Simulation summary

Task: estimate the GW (G₀W₀@r2SCAN) result for NaInS₂ (sodium indium sulfide) (space group R3̄m) (start: r²SCAN).
Answer: computed bandgap energy 3.28 eV
When it is measured, the band gap is 2.3 eV.

Task: estimate the DFT (r2SCAN) result for Br2 Cl1 Cr1 Cs1 (space group P3₁21).
Answer: computed bandgap energy 0.00 eV

Task: estimate the r2SCAN+rVV10 result for CsK2YCl6 (space group Fm-3m).
Answer: computed bandgap energy 4.93 eV

Q: What does hybrid DFT (HSE06) give for Ba₂ZrTiO₆ (barium zirconium titanium oxide) (space group Fm3̄m)?
A: The computed bandgap energy is 3.90 eV.
In the lab, Ba2ZrTiO6 (alloy, Pm-3m) shows a band gap of 3.3 eV (diffuse reflectance).

Task: estimate the hybrid DFT (HSE06) result for Ca2ZnAs2 (space group Cmc21).
Answer: computed bandgap energy 1.59 eV

Q: What does hybrid DFT (HSE06) give for Ba1 O6 P2 (space group C2)?
A: The computed bandgap energy is 7.22 eV.

Q: What does DFT (r2SCAN) give for CoRhPt2Sn4 (space group P2/m)?
A: The computed bandgap energy is 0.00 eV.

Task: estimate the TASK result for B2 O3 (space group C2).
Answer: computed bandgap energy 8.40 eV
Experiment gives B2 O3 (amorphous) an optical gap of 7.2 eV (UV absorption edge).

Q: What does DD-r2SCANH with spin-orbit coupling give for I1 Lu1 O6 Rb2 (space group Fm3̄m)?
A: The computed bandgap energy is 5.07 eV.

Task: estimate the r2SCAN+D4 result for CN2S2F2 (space group Fmm2).
Answer: computed bandgap energy 1.21 eV

Q: What does hybrid DFT (HSE06) give for SnI₄ (tin iodide) (space group P4̄3m)?
A: The computed bandgap energy is 1.68 eV.
Measurements on SnI4 (Pa-3) find an optical gap of 2.6 eV (film, UV-vis absorption).

Task: estimate the hybrid DFT (HSE06) result for Cs3ScBr6 (space group R-3).
Answer: computed bandgap energy 4.83 eV

Task: estimate the hybrid DFT (HSE06) result for Na₂TiO₃ (sodium titanium oxide) (space group Cc).
Answer: computed bandgap energy 5.58 eV

Task: estimate the DFT (r2SCAN) result for BeNiF5 (space group P4/n).
Answer: computed bandgap energy 0.60 eV

Q: What does hybrid DFT (HSE06) give for RbCuTe (space group P63/mmc)?
A: The computed bandgap energy is 1.51 eV.

Q: What does DFT (r2SCAN) give for Li₃AuC₄ (lithium gold carbide) (space group R32)?
A: The computed bandgap energy is 2.95 eV.

Q: What does hybrid DFT (HSE06) give for Na₂CuBe₃As₃ (sodium copper beryllium arsenide) (space group Imm2)?
A: The computed bandgap energy is 1.08 eV.

Q: What does hybrid DFT (HSE06) give for Sb1 Se1 Te1 Tl1 (space group Pm)?
A: The computed bandgap energy is 0.48 eV.

Task: estimate the DD-r2SCANH result for KH₃C₂O₆ (space group R3̄).
Answer: computed bandgap energy 10.27 eV

Q: What does r2SCAN+rVV10 give for Tl₂Mg₂Pt₃Se₆ (thallium magnesium platinum selenide) (space group R3̄m)?
A: The computed bandgap energy is 1.37 eV.

Q: What does HSEsol give for Mg3Ti2O7 (space group P-1)?
A: The computed bandgap energy is 4.88 eV.

Task: estimate the DFT (PBE) result for Fe1 O6 Se2 Tl1 (space group R3).
Answer: computed bandgap energy 0.79 eV

Q: What does DFT (r2SCAN) give for H1 O6 P2 Rb1 (space group Cc)?
A: The computed bandgap energy is 3.28 eV.

Task: estimate the evGW0 result for H1 O1 Tl1 (space group P3̄m1).
Answer: computed bandgap energy 3.45 eV